DFT results

Q: What does HISS give for monoclinic silver(I) carbonate (sheared by +1.5% between the [001] and [010] axes)?
A: The theoretical smallest direct gap is 3.641 eV, the energy relative to the unstrained cell is 0.227 meV/atom and the shear stress is 0.360 GPa.

Task: estimate the optB86b-vdW result for rubidium tribromide (P-1).
Answer: theoretical smallest direct gap 1.704 eV

Q: What does DFT-r2SCAN give for Ag1 Cd1 Na1 S4 Si1 (I-4) (in the AgCuCdSiS4 lattice)?
A: The theoretical smallest direct gap is 2.293 eV.

Q: What does DFT-HSE06 give for ordered K0.5Na0.5MgBi (P4mm)?
A: The theoretical smallest direct gap is 0.686 eV, the hole mass (harmonic mean over directions) is 0.164 m_e, the shear modulus (Hill average) is 12.31 GPa, the Young's modulus (Hill average) is 31.04 GPa, the elastic constant C11 is 55.41 GPa and the elastic constant C12 is 6.67 GPa.

Task: estimate the DFT-PBEsol result for bismuth oxyselenide (I4/mmm) ((100) biaxial strain, ε = +2%).
Answer: theoretical smallest direct gap 1.186 eV

Task: estimate the r²SCANh result for thallium(I) hexafluoroarsenate (R-3) (+3% biaxial strain parallel to (11-20), zero out-of-plane strain).
Answer: theoretical smallest direct gap 6.517 eV

Task: estimate the DFT-PBEsol result for ordered Mg0.5Cd0.25Hg0.25S0.5Se0.5 (Pmm2) ((010) biaxial strain, ε = +3%).
Answer: theoretical smallest direct gap 0.968 eV

Task: estimate the CAM-B3LYP result for Ge2 Lu1 Nb1 O8 (I-4).
Answer: theoretical smallest direct gap 7.812 eV, shear modulus (Hill average) 96.38 GPa, Young's modulus (Hill average) 252.9 GPa, elastic constant C11 426.9 GPa, elastic constant C12 180.9 GPa and elastic constant C13 139.7 GPa

Q: What does DFT-HSE06 give for Al3 O8 Sc1 Zn2 (R-3m) (in the Zn2ScGa3O8 lattice)?
A: The theoretical smallest direct gap is 5.008 eV.

Task: estimate the BLYP result for Cs1 S2 Y1 (R-3m).
Answer: theoretical smallest direct gap 2.781 eV

Q: What does DFT-HSE06 give for Cd5 S2 Te4 Zn1 (P3m1)?
A: The theoretical smallest direct gap is 1.039 eV and the hole mass (harmonic mean over directions) is 0.287 m_e.

Task: estimate the mTASK result for GaAlN2 (Cm).
Answer: theoretical smallest direct gap 4.220 eV

Q: What does HISS give for Al6 As1 P2 Sb3 (P3m1)?
A: The theoretical smallest direct gap is 1.265 eV.

Q: What does r²SCAN+D4 give for F6 In1 Na2 Tl1 (R3) (sheared by +4.5% between the [0001] and [11-20] axes)?
A: The theoretical smallest direct gap is 4.691 eV.

Task: estimate the DSH result for NaYO2 (P63/mmc) (-1% uniaxial strain along [11-20]).
Answer: theoretical smallest direct gap 7.394 eV

Task: estimate the HSE12 result for Hf1 Ir1 Li1 Sn1 (F-43m).
Answer: theoretical smallest direct gap 3.162 eV

Q: What does MS0 give for Br6 Pb1 Sn1 Tl2 (R3)?
A: The theoretical smallest direct gap is 2.245 eV.

Task: estimate the DFT-PBEsol result for hexagonal Ge2Bi2Te5 (P-3m1).
Answer: theoretical smallest direct gap 0.634 eV

Task: estimate the DFT-PBEsol result for Ba2 Mo1 O6 Sr1 (Fm-3m).
Answer: theoretical smallest direct gap 2.182 eV

Q: What does DFT-HSE06 give for C2 Si1 Zr1 (P63mc)?
A: The theoretical smallest direct gap is 1.262 eV.

Q: What does DFT-HSE06 give for Pd1 Sr1 Te1 (F-43m) (in the CaPdTe lattice)?
A: The theoretical smallest direct gap is 1.395 eV.

Q: What does HSE06+D3(BJ) give for S2 Se4 Sn3 (Cm) (+1.5% biaxial strain parallel to (001), zero out-of-plane strain)?
A: The theoretical smallest direct gap is 1.544 eV.

Q: What does DFT-r2SCAN give for Cd3 Hg2 Mg1 S6 (P3m1) (under uniaxial strain of +1.6% in the [11-20] direction, other dimensions fixed)?
A: The theoretical smallest direct gap is 0.750 eV.

Q: What does r²SCAN+D3(BJ)-ATM give for Al2 B2 Ba1 O7 (R32) (in the BaSb2B2O7 lattice)?
A: The theoretical smallest direct gap is 3.099 eV.
As measured, unstrained Al2 B2 Ba1 O7 (R32) has an optical gap of 6.19 eV.

Task: estimate the DFT-HSE06 result for ordered Mg0.75Hg0.25Te (P-43m) (6 GPa).
Answer: theoretical smallest direct gap 2.195 eV

Task: estimate the DFT-HSE06 result for ordered CuIn0.5Al0.5O2 (C2/m).
Answer: theoretical smallest direct gap 2.659 eV

Task: estimate the r²SCAN50 result for ordered ZnS0.4Se0.6 (Imm2).
Answer: theoretical smallest direct gap 5.283 eV
In experiments on ZnS0.4Se0.6 (alloy, F-43m), the band gap is 2.83 eV (film, optical transmittance).

Q: What does evGW0@r²SCAN give for Ag1 Al2 Cu1 Te4 (I-4)?
A: The theoretical smallest direct gap is 2.067 eV.

Task: estimate the DFT-HSE06 result for Pb3Sn2S4Se (R3m).
Answer: theoretical smallest direct gap 0.357 eV

Q: What does DFT-HSE06 give for Se2 Sn1 Sr1 (R-3m)?
A: The theoretical smallest direct gap is 1.582 eV.

Task: estimate the GFN1-xTB (tight binding) result for 3R-MoS2 (R3m) (+3% uniaxial strain along [0001], other dimensions held) (remark: doubtful: it relaxed to a cell whose proportions differ from the given one's by over 8%).
Answer: theoretical smallest direct gap 1.387 eV

Task: estimate the TASK result for Sr3Sc2Ag2O5Se2 (I4/mmm).
Answer: theoretical smallest direct gap 2.383 eV
Experimentally, it has a band gap of 2.4 eV (polycrystal, 295 K, diffuse reflectance).